Calculated properties

With SevenNet-l3i5 (machine-learned potential), we obtain for HfTiSbP (P6<sub>3</sub>mc, no. 186) a volume of 19.5 Å³ per atom.

Calculations on Zr<sub>2</sub>AuCuSi<sub>4</sub> (P-4m2, no. 115) with DFT (PBEsol) yield a lattice constant a of 3.726 Å, a lattice constant c of 9.140 Å, a density of 7.268 g/cm³ and a mean distance to the nearest neighbour of 2.612 Å.

With DFT (r2SCAN), we obtain for ordered Zr<sub>0.5</sub>Ti<sub>0.5</sub>N (P2/m, no. 10) (uniaxial strain ε = +2.4% along [001]) a density of states within about 0.4 eV of the Fermi level of 0.383 states/eV per atom, an energy relative to the unstrained cell of 7.264 meV/atom and a uniaxial stress, positive in tension of 9.071 GPa.

With DFT (PBEsol), we obtain for ordered Cs<sub>0.5</sub>Li<sub>0.5</sub>I (P-3m1, no. 164) a shear modulus (Hill average) of 6.39 GPa, a Young's modulus (Hill average) of 16.77 GPa, an elastic constant C11 of 21.61 GPa, an elastic constant C12 of 8.49 GPa and an elastic constant C13 of 10.02 GPa.

Calculations on GaAlAs2 (Pm) with DFT (r2SCAN) yield a volume of 22.8 Å³ per atom.

With DFT (PBE), we obtain for InGa3O6 (Cm) (remark: doubtful: it includes the strain energy of another functional's geometry) a formation energy of -1.64 eV per atom.

With PET-OMAD-S+D3(BJ) (machine-learned potential), we obtain for defect chalcopyrite ZnGa<sub>2</sub>S<sub>4</sub> (I-4, no. 82) a volume of 19.6 Å³ per atom.

Calculations on GeS (R3m, no. 160) with DFT (PBEsol) yield a bulk modulus of 51 GPa. Experiment gives GeS (alpha-SnS type, Pnma) a bulk modulus of 40.7 GPa.

Calculations on WRuO<sub>4</sub> (Cmmm, no. 65) ((010)-plane biaxial strain: +2%, cell clamped out of plane) with DFT (PBEsol) yield a density of states within about 0.2 eV of the Fermi level of 0.486 states/eV per atom, an energy relative to the unstrained cell of 17.75 meV/atom and a mean in-plane stress, positive in tension of 12.96 GPa.

Calculations on GaYN<sub>2</sub> (R3m, no. 160) with DFT (PBEsol) yield a hole mass (harmonic mean over directions) of 2.208 m_e, a shear modulus (Hill average) of 23.07 GPa, a Young's modulus (Hill average) of 65.30 GPa, an elastic constant C11 of 191.8 GPa and an elastic constant C12 of 84.18 GPa.

Calculations on FePt3 (P4/mmm) (+1% biaxial strain in the (001) plane) with DFT (PBEsol) yield a volume of 14.4 Å³ per atom. Experimentally, unstrained FePt3 (Pm-3m) has a volume of 14.42 Å³/atom (diffraction).

Calculations on WSiAs (P4/nmm) (on the lattice of NbSiAs) with PET-OMAD-S (machine-learned potential) yield a lowest optical phonon at the zone centre (negative if imaginary) of 95.06 cm⁻¹.

Calculations on L12-ordered Fe<sub>3</sub>Pt with DFT (PBEsol) yield a bulk modulus of 192 GPa.

With DFT (PBEsol), we obtain for a 2D sheet of Hf<sub>2</sub>SSe<sub>2</sub>Te (+1.6% in-plane biaxial strain) a mean distance to the nearest neighbour of 2.630 Å, a height between the outermost atoms of 3.405 Å, a shortest distance from Hf to its first shell of neighbours of 2.530 Å and a longest distance from Hf to its first shell of neighbours of 2.888 Å.

With MS2, we obtain for TiO2 (P41212) (at 4.5 GPa) a computed smallest direct gap of 3.936 eV. Experiment gives TiO2 (anatase, I41/amd) at ambient pressure a smallest direct gap of 3.5 eV.

With DFT (PBE), we obtain for CuMnAs (Pmm2) (+1% biaxial strain in the (001) plane) a density of states within about 0.2 eV of the Fermi level of 0.616 states/eV per atom, a spin polarisation near the Fermi level of 11.71 % and a largest spin moment on one atom of 3.198 μB. Experiment gives CuMnAs (Pnma) an ordered moment of 4.3 μB (for Mn, give or take 0.2, at 6 K, by neutron diffraction, on a single crystal of Cu₀.₉₈Mn₀.₉₆As).

With GW (G0W0@PBE), we obtain for ScLuO3 (P3m1) (+3.6% biaxial strain in the (0001) plane) (remark: doubtful: the result may have an error that comes from the set-up or the analysis) a computed band gap of 4.74 eV.

With SevenNet-0+D3(BJ) (machine-learned potential), we obtain for ordered Ge<sub>0.25</sub>Si<sub>0.75</sub>O<sub>2</sub> (P312, no. 149) (P312 ordered phase, 50% dissimilar pairs) an energy relative to the P3 order of 0.099 meV/atom.

With DFT (PBEsol), we obtain for B1 InN a bulk modulus of 182 GPa. Measurements on InN (Fm-3m) find a bulk modulus of 170 GPa.

Calculations on half-Heusler YNiBi with PW91 yield a Poisson's ratio (Hill average) of 0.249, a longitudinal speed of sound in a polycrystal of 4.099 km/s, a transverse speed of sound in a polycrystal of 2.368 km/s and an elastic Debye temperature of 276.2 K.

With DFT (PBE), we obtain for WGeSi (I4mm, no. 107) ((001)-plane biaxial strain: +3%, cell clamped out of plane) a density of states within about 0.2 eV of the Fermi level of 0.165 states/eV per atom, a mean Fermi velocity of 4.378 10⁵ m/s, an energy relative to the unstrained cell of 36.78 meV/atom and a mean in-plane stress, positive in tension of 12.56 GPa.

Calculations on Ba<sub>3</sub>B<sub>2</sub>N<sub>4</sub> (P2<sub>1</sub>2<sub>1</sub>2<sub>1</sub>, no. 19) (+1.6% (001) biaxial strain) with DFT (PBEsol) yield a volume of 19.0 Å³ per atom. When unstrained Ba3B2N4 (P212121) is measured, the volume is 19.25 Å³/atom (diffraction).

With PET-OMat-S (machine-learned potential), we obtain for CrTeO6 (P4mm) a bulk modulus of 122 GPa.

Calculations on ordered Zr<sub>0.5</sub>Ti<sub>0.5</sub>Si (P2/m, no. 10) with DFT (PBEsol) yield a density of 5.121 g/cm³, a mean distance to the nearest neighbour of 2.620 Å, a lattice constant a of 2.884 Å, a lattice constant b of 3.773 Å, a lattice constant c of 5.891 Å and a β of the conventional cell of 98.97 °.

Calculations on BeZnO<sub>2</sub> (P3m1, no. 156) (+0.75% (0001) biaxial strain) with DFT (PBE) yield a lattice constant a of 2.994 Å, a lattice constant c of 4.994 Å, a density of 4.559 g/cm³, a mean distance to the nearest neighbour of 1.736 Å, a shortest distance from Be to its first shell of neighbours of 1.594 Å and a longest distance from Be to its first shell of neighbours of 1.806 Å.

With DFT-LDA, we obtain for ordered Zr<sub>0.5</sub>Hf<sub>0.5</sub>O<sub>2</sub> (P4/mmm, no. 123) a mean electron effective mass of 0.81 electron masses.

Calculations on demicheleite-(Cl) (BiSCl) (Pnma, no. 62) (uniaxial strain ε = +1.5% along [001]) with PET-OMat-S+D3(BJ) (machine-learned potential) yield an energy relative to the unstrained cell of 0.187 meV/atom and a uniaxial stress, positive in tension of 0.140 GPa.

Calculations on Ba<sub>2</sub>ZrTiO<sub>6</sub> (Fm-3m, no. 225) (+1.5% (001) biaxial strain) with rigid-ion Morse (force field) yield an energy relative to the unstrained cell of 4.938 meV/atom and a mean in-plane stress, positive in tension of 3.737 GPa.

With HSE06@PBE, we obtain for a 2D sheet of ordered GeTe<sub>0.5</sub>Se<sub>0.5</sub> (uniaxial strain of +2% parallel to the shortest primitive vector, no Poisson relaxation) a computed smallest direct gap of 1.285 eV.

With SevenNet-0+D3(BJ) (machine-learned potential), we obtain for CaSrTi<sub>2</sub>O<sub>6</sub> (P4/mmm, no. 123) a volume of 11.8 Å³ per atom.

With GW (G0W0@PBEsol), we obtain for GaAl<sub>2</sub>AsSb<sub>2</sub> (Pm, no. 6) (+1.5% [010]/[100] shear strain) a computed smallest direct gap of 1.000 eV.

Calculations on cubic SrHfO<sub>3</sub> with DFT-LDA (remark: without LO-TO splitting) yield a highest zone-center phonon frequency of 624 cm⁻¹.